DFT results

DFT (r2SCAN) run on LaPtCuGa2 (space group P4/nmm, tetragonal) finished: imaginary dielectric function ε2 (interband only) at 3 eV = 8.3, imaginary dielectric function ε2 (interband only) at 5 eV = 9.2
r²SCAN+rVV10 run on Y4PdTeSe2 (space group P2/m, monoclinic) finished: N(EF) including spin-orbit coupling = 0.56 per eV per atom
r²SCAN shifted to the HSE06 gap run on BiPaMoO6 (space group P-31c) finished: static refractive index n(0) = 2.57, electronic contribution to the dielectric constant = 6.63, refractive index at a wavelength of 589 nm = 2.34, optical birefringence (λ → ∞) = 0.357, birefringence at 589 nm = 0.412, optical absorption edge at 1 μm⁻¹ (direct transitions only) = 1.61 eV
r²SCAN+U shifted to the HSE06 gap run on Ni4Mo4O17(O2) (space group P1, triclinic) finished: principal refractive index at 589 nm approximately along b* = 1.96, principal refractive index at 589 nm (axis inclined 11° to c) = 1.99, principal refractive index at 589 nm (19° from a) = 2.11
r²SCAN+U+rVV10 run on RbSrMnBr5 (space group C2/c, monoclinic) finished: depth of the other spin channel's band edge below the valence band maximum = 0.36 eV, energy of the other spin channel's band edge above the conduction band minimum = 0.33 eV
hybrid DFT (HSE06) run on Na2Ga3Sb3 (space group Pnma, orthorhombic) finished: theoretical band-gap energy = 0.84 eV
DFT (r2SCAN) run on HfIrAl5 (space group P4/mmm, tetragonal) finished: mean atoms-in-molecules (AIM) basin volume for Hf = 16.5 Å^3, mean atoms-in-molecules (AIM) basin volume for Ir = 39.3 Å^3, mean atoms-in-molecules (AIM) basin volume for Al = 12.4 Å^3
DFT (r2SCAN) run on Y6P2Se3S (space group C2/m, monoclinic) finished: K0 = 86 GPa
DFT (r2SCAN) run on La2Mn3FeSi4 (space group P-4m2, tetragonal) finished: number of 3d electrons per iron atom in filled states = 6.9, barycentre of the filled part of the Fe 3d band referenced to the Fermi energy = -1.74 eV, number of 3p electrons per silicon atom in filled states = 3.2, barycentre of the filled part of the Si 3p band referenced to the Fermi energy = -3.12 eV
DFT (r2SCAN) run on Ti2TaMo (space group Immm, orthorhombic) finished: real part of the relative permittivity at 633 nm = -3.8, ε″(633 nm) = 20
DFT (r2SCAN) run on LaRuIrP2 (space group P4/nmm, tetragonal) (remark: metallic, and in good metals electrons carry most of the heat) finished: B/G = 1.91, longitudinal elastic wave velocity (vl) = 5.51 km/s, shear-wave speed cs = 3.06 km/s, Debye velocity = 3.41 km/s, θ_Debye = 395 K, κ_min = 0.98 W m-1 K-1
DFT (r2SCAN) run on gadolinium titanate (space group Cmc2_1, orthorhombic) finished: atomic volume = 12.0 Å³ per atom
DFT (r2SCAN) run on LaMg2Pt (space group Cmcm) finished: N(EF) = 0.52 per eV per atom
DFT (r2SCAN) run on CaMgGa4 (space group P-6m2) finished: minimum Ga–Ga interatomic distance = 2.60 Å, shortest Mg–Ga distance = 2.87 Å, shortest Ca–Ga distance = 2.95 Å
DFT (r2SCAN) run on Na4BeAlSi4O12Cl (space group I-4) finished: elastic stiffness C11 = 97.9 GPa, elastic stiffness C12 = 39.1 GPa, elastic stiffness C13 = 44.4 GPa, elastic stiffness C33 = 105 GPa, elastic stiffness C44 = 44.4 GPa, elastic stiffness C66 = 38.1 GPa
DFT (r2SCAN) run on RhV2Se4 (space group C2/m) (remark: metallic, and in good metals electrons carry most of the heat) finished: B/G = 1.70, longitudinal elastic wave velocity (vl) = 4.63 km/s, shear-wave speed cs = 2.65 km/s, Debye velocity = 2.95 km/s, θ_Debye = 331 K, κ_min = 0.78 W m-1 K-1
r²SCAN+rVV10 run on BaPtBiAs (space group Cmcm) finished: Fermi-level DOS projected onto Ba 5d orbitals (per eV per Ba atom) = 0.18, Fermi-level DOS projected onto Pt 5d orbitals (per eV per Pt atom) = 0.26, Fermi-level DOS projected onto Bi 6s orbitals (per eV per Bi atom) = 0.020, Fermi-level DOS projected onto Bi 6p orbitals (per eV per Bi atom) = 0.36, Fermi-level DOS projected onto As 4s orbitals (per eV per As atom) = 0.058, Fermi-level DOS projected onto As 4p orbitals (per eV per As atom) = 0.30
r²SCAN+rVV10 run on La3SbPN (space group P21/m) finished: real part of the relative permittivity at 633 nm = 9.3, ε″(633 nm) = 7.9
DFT (r2SCAN) run on ZrVMn4 (space group R3m, rhombohedral) finished: Vzz(Zr) = -2.64 ×10²¹ V/m², Zr quadrupolar asymmetry parameter ηQ = 0.00, unsigned quadrupole coupling constant (QCC) of Zr = 11.2 MHz, highest-frequency Zr NQR line = 3.36 MHz, Vzz(V) = -0.45 ×10²¹ V/m², V quadrupolar asymmetry parameter ηQ = 0.00
r²SCAN+U run on Ca2NbVO6 (space group P-1, triclinic) finished: effective mass of electrons = 0.85 m₀
hybrid DFT (HSE06) run on TlV(SO4)2 (space group P-3, trigonal) finished: theoretical minimum direct band gap = 3.44 eV, theoretical fundamental gap including spin–orbit effects = 3.28 eV
DFT (r2SCAN) run on Y2Sc2Sn2N (space group I4/mmm, tetragonal) finished: formation energy per atom = -1.26 eV per atom
r²SCAN+U run on Sr2CoFeO6 (space group Cmmm, orthorhombic) finished: magnetisation μ0M = 0.72 T, spin polarization P at the Fermi energy = 50 %; vs experiment: SrFe0.5Co0.5O3 (alloy, Pm-3m): saturation moment per atom = 0.604 μB
DFT (r2SCAN) run on Mg4GaSn2 (space group P1, triclinic) finished: bare plasma frequency ωpl = 3.32 eV, rms electron group velocity at EF = 5.68 ×10⁵ m/s, ρ0λ product = 27.5 ×10⁻¹⁶ Ω m², minimum plasma energy ħω_p = 2.58 eV, maximum Drude plasma frequency = 3.70 eV, electrical resistivity times electron mean free path (ρ·λ) for transport along the best axis = 23.3 ×10⁻¹⁶ Ω m²